Computed values

V8Mo [I4/mmm], (101) surface, 5.6 Å film by r²SCAN => calculated band gap 0.00 eV
(001)-oriented Fe3Ni2 surface [Pmna, No. 53], thickness t = 11.3 Å by HSE06 => calculated band gap 0.00 eV
(100)-oriented Cr8N surface [P4_2/mnm, No. 136], thickness t = 16.5 Å by HSE06 => calculated band gap 0.00 eV
VWFe2, thin (110)-oriented layer, approximately 8 Å thick by WC => calculated band gap 0.00 eV
(100)-oriented Cs2TiClBr5 surface [I4mm, No. 107], thickness t = 7.5 Å by HSE06 => calculated band gap 3.01 eV
Ba6S5 [C2/m, No. 12] by SOGGA11 => calculated band gap 0.00 eV
InSbSe3 [P3m1, No. 156], isolated sheet, 2 monolayers by r2SCAN+D3(BJ) => calculated band gap 0.59 eV; vs lab value: bulk InSbSe3 (Pnma): band gap = 0.92 eV (optical measurement)
(110)-oriented Y2InN surface [Cmcm, No. 63], thickness t = 10.3 Å by HSE06 => calculated band gap 0.00 eV
MoTlOI4 [C2, No. 5], isolated sheet, 3 monolayers by rVV10 (remark: not the ground state) => calculated band gap 0.00 eV
(010)-oriented GaAl2PSb2 surface [Cm, No. 8], thickness t = 4.2 Å by HSEsol => calculated band gap 2.19 eV
K2NiF6 [Fm-3m, No. 225] by HSE06 => calculated band gap 4.75 eV
HfSe4 [P4/mcc, No. 124] by r2SCAN+SOC => calculated band gap 0.00 eV
(101)-oriented Pd5Ni surface [P4/mmm, No. 123], thickness t = 7.9 Å by HISS => calculated band gap 0.00 eV
La2PdNi3As4 [P-4m2, No. 115] by r²SCAN => calculated band gap 0.00 eV
BaHSeI [Cmc2_1, No. 36] by LDA => calculated band gap 3.14 eV
(001)-oriented K2ZnF4 surface [I4/mmm, No. 139], thickness t = 13.0 Å by PBEsol => calculated band gap 4.29 eV
SrNi2Ga2, thin (101)-oriented layer, slab thickness of about 12 Å, surface indexed in the ordered cell by HSE06 => calculated band gap 0.00 eV
In8Al, (100) film, about 10 Å thick, with Ga for the outermost In by GAM => calculated band gap 0.00 eV
CdSbI [P2_1/m, No. 11], isolated sheet, 1 layer thick by HSE06+D3(BJ) => calculated band gap 1.01 eV
(100)-oriented Zn4O3S surface [I-42m, No. 121], thickness t = 7.2 Å by HSE06 => calculated band gap 1.16 eV
Cu3AgAl4O8 [R-3m, No. 166] by HSE06 => calculated band gap 3.27 eV
(110)-oriented MgRuIn2 surface [Cmcm, No. 63], thickness t = 9.7 Å by SG4 => calculated band gap 0.00 eV
Ru4SbAs3S4 [P1, No. 1] by evGW@r2SCAN => calculated band gap 1.50 eV
Sc5AlN6 [Cmmm] by PBEsol (remark: doubtful: the gap is so narrow that the bands may be crossed or inverted) => calculated band gap 0.07 eV
(110)-oriented half-Heusler TiNiGe surface [F-43m, No. 216], thickness t = 7.9 Å by GW (G0W0@r2SCAN) (remark: doubtful) => calculated band gap 0.45 eV
CdZnPbGeAs4 [I-4, No. 82] by PBEsol => calculated band gap 0.00 eV
MgHfCd2 [P4/mmm, No. 123] by r²SCAN => calculated band gap 0.00 eV
In6PSb5 [C2, No. 5] by HSE06 => calculated band gap 0.32 eV
KSrRhH6 [F-43m], (110) surface, 8.1 Å film by HSE06 => calculated band gap 4.26 eV
AgAlSe2 [P-4m2, No. 115] by HSE06 => calculated band gap 1.86 eV; vs lab value: AgAlSe2 (chalcopyrite, I-42d): band gap = 2.55 eV
MgPb7Se8 [C2/m, No. 12] by HSE06 => calculated band gap 1.01 eV
MgS [I-43m, No. 217] by HSE06 => calculated band gap 4.43 eV